formula; symmetry; case; functional; computed band gap [eV]; lab value
monoclinic manganese phosphorus trisulfide; C2/m; under biaxial strain of +1.6% in the (001) plane; hybrid DFT (HSE06); 2.8; unstrained MnPS3 (monoclinic, C2/m): optical gap 3.0 eV
rock-salt calcium sulfide; -; -1% uniaxial deformation along [001]; GLLB-SC; 4.7; unstrained CaS (Fm-3m): band gap 4.41 eV
FeSi-type ruthenium monosilicide; -; -; HSE06@PBE; 0.5; band gap 0.26 eV (electrical transport)
rhombohedral NiPtSi4; R-3m; P = 2 GPa; rVV10; 0.0; -
B3PAs2; Imm2; +1.6% biaxial strain in the (100) plane; GW (G0W0 from PBE); 1.7; -
CO2; C2; -1.5% biaxial strain in the (001) plane; PW91; 7.8; -
monoclinic lead metavanadate; C2/m; under biaxial strain of +0.5% in the (001) plane; r²SCAN+rVV10; 2.3; unstrained PbV2O6 (Pnma): band gap 2.6 eV
trigonal AlInN2; P3m1; +1% uniaxial deformation along [0001]; HSE06@PBE; 2.0; Al0.5In0.5N (alloy, wurtzite, P63mc): optical gap 2.56 eV (film, sputtered on sapphire, degenerate n-type 10^20-10^21 cm-3, Burstein-Moss shifted)
cubic cobalt aluminate; Fd-3m; +3.6% (001) biaxial strain, out-of-plane dimension fixed; hybrid DFT (HSE06); 4.8; CoAl2O4 (Fd-3m): band gap 3.9 eV (powder, nanostructure, diffuse reflectance)
HfTiO4; I-4m2; at 20 GPa; PBE0; 4.5; HfTiO4 (orthorhombic, Pbcn): optical gap 3.42 eV (film, as deposited, indirect allowed transition, XPS Hf:Ti 0.48:0.52, optical absorption)
tetragonal Cd2S3Zn; I-4m2; under biaxial strain of -1.5% in the (001) plane; DFT-PBE; 1.2; -
cubic In4N3P; P-43m; -; r²SCAN+D3(BJ); 0.0; -